At the DFT-PBEsol level, Sr2AlNbO6 [Fm-3m] shows a lowest optical phonon at the zone centre (negative if imaginary) of -35.47 cm⁻¹. At the HISS level, Sr2Cd3O5 [Immm] shows a volume of 15.1 Å³/atom. According to r2SCAN+D3(BJ)-ATM, V3C4 [Immm] (on the lattice of V3B4) has a density of states within about 0.2 eV of the Fermi level of 0.472 states/eV per atom. At the DFT-PBEsol level, I2Sn3Te2 [C2/m, #12] shows an energy of formation of -0.45 eV/atom. According to DFT (LDA), LaY2Sn [P4/mmm] has an energy of formation of -0.38 eV/atom. At the DFT-r2SCAN level, ordered In0.8Ga0.2P0.6As0.4 [R3m, #160] (+3% uniaxial strain along [11-20]) shows a lattice constant c of 50.97 Å, a density of 4.916 g/cm³, a mean distance to the nearest neighbour of 2.532 Å, a shortest distance from Ga to its first shell of neighbours of 2.449 Å, a longest distance from Ga to its first shell of neighbours of 2.541 Å and a mean transverse strain of -0.801 %. According to BEEF-vdW, Cl6Cu2Te [R-3, #148] has a calculated smallest direct gap of 1.487 eV. As measured, unstrained ZnS (F-43m) has a highest zone-centre phonon of 277 cm⁻¹ (Raman scattering at room temperature). At the PET-MAD-S 1.6 (machine-learned potential) level, zinc-blende ZnS [F-43m] (+0.8% biaxial strain in the (110) plane) (remark: without LO-TO splitting) shows a top optical phonon of 273 cm-1. According to WC, PtV [P4/mmm, #123] has a lowest optical phonon at the zone centre (negative if imaginary) of 166.7 cm⁻¹. According to MACE-MPA-0 (machine-learned potential), BiBr3Cl3HgK [P1, #1] has a volume of 37.4 Å³/atom. At the DFT-r2SCAN level, As3B2Ga2Sb [Cm, #8] shows a mean distance from Ga to its 4 nearest neighbours of 2.458 Å. At the MACE-MPA-0 (machine-learned potential) level, AgLa2Y [P4mm, #99] (remark: without LO-TO splitting) shows a top optical phonon of 105 cm-1. According to PET-OMAD-S (machine-learned potential), CNRuTi [R-3m, #166] has a lowest optical phonon at the zone centre (negative if imaginary) of -159.9 cm⁻¹. According to DFT-r2SCAN, AgAl5Ta2 [P4/mmm, #123] has a lattice constant a of 3.890 Å, a lattice constant c of 8.592 Å, a density of 7.723 g/cm³ and a mean distance to the nearest neighbour of 2.751 Å. At the DFT-PBEsol level, CGe2SiSn4 [Amm2, #38] (-0.8% uniaxial strain along [100]) shows a volume of 24.7 Å³/atom. According to mBEEF, PtRh [P-6m2, #187] has a density of states within about 0.2 eV of the Fermi level of 1.868 states/eV per atom, a mean Fermi velocity of 3.261 10⁵ m/s, a Drude plasma energy (mean over directions) of 7.704 eV, a Drude plasma energy (in the basal plane) of 7.768 eV, a Drude plasma energy (along c) of 7.575 eV and a resistivity times mean free path, ρλ (mean over directions) of 3.930 10⁻¹⁶ Ω m². At the PET-OMAD-S (machine-learned potential) level, orthorhombic B2Ru shows an energy of formation of -0.32 eV/atom. According to DFT-r2SCAN, Ta2Ru [I4/mcm] has a density of 14.94 g/cm³, a mean distance to the nearest neighbour of 2.680 Å, a lattice constant a of 6.205 Å, a lattice constant c of 5.344 Å and a mean distance from the Ru site to its 10 nearest neighbours of 2.682 Å. At the DFT (LDA) level, elpasolite AlH6K2Li (at 4.5 GPa) shows a static permittivity of 7.4. At the DFT-HSE06 level, AuSnZnZr [Pmmm, #47] (remark: doubtful: it includes the strain energy of another functional's geometry) shows an energy of formation of -0.45 eV/atom. At the DFT (LDA) level, At2I [C2, #5] shows a bulk modulus of 15 GPa. At the DFT-HSE06 level, CCo2RuSc [P4/mmm, #123] (remark: doubtful) shows a lowest optical phonon at the zone centre (negative if imaginary) of 159.7 cm⁻¹. According to DFT-HSE06, Be2MgS2Se [Cc, #9] (-1.2% uniaxial strain along [001]) has a volume of 17.6 Å³/atom. According to PBEsol+SOC, Ba3IrO6 [C2/m, #12] (remark: not the ground state; doubtful: the gap is so narrow that the bands may be crossed or inverted) has a calculated band gap of 0.06 eV. According to GAM, Au2SrZn2Zr [P-3m1, #164] has a calculated band gap of 0.00 eV. At the DFT-r2SCAN level, RbNaSn2Cl6 [R3] (on the lattice of KNaSn2Cl6) (remark: without LO-TO splitting) shows a top optical phonon of 268 cm-1. According to PET-MAD-S 1.6+D3(BJ) (machine-learned potential), ordered Zn0.5Cd0.5At2 [P2/m, #10] has a volume of 35.4 Å³/atom. At the DFT-r2SCAN level, H6IrLa [R-3m, #166] (+1.2% biaxial strain in the (11-20) plane) shows a volume of 9.6 Å³/atom. At the MACE-MPA-0 (machine-learned potential) level, PtNi2Si [I4/mcm] shows an elastic constant C44 of 79.78 GPa, a Poisson's ratio (Hill average) of 0.330, a longitudinal speed of sound in a polycrystal of 5.165 km/s, a transverse speed of sound in a polycrystal of 2.600 km/s and an elastic Debye temperature of 376.8 K. As measured, NbAs (I41md) has a volume of 17.39 Å³/atom (diffraction). At the DFT-r2SCAN level, NbAs [I41md] shows a volume of 17.6 Å³/atom. At the DFT (LDA) level, CuHLi [P4/mmm, #123] shows a volume of 8.9 Å³/atom. At the DFT-PBEsol level, AgCa2Y [P4mm, #99] (on the lattice of Ca2MgY) (remark: doubtful) shows a resistivity times mean free path, ρλ (along c) of 16.54 10⁻¹⁶ Ω m².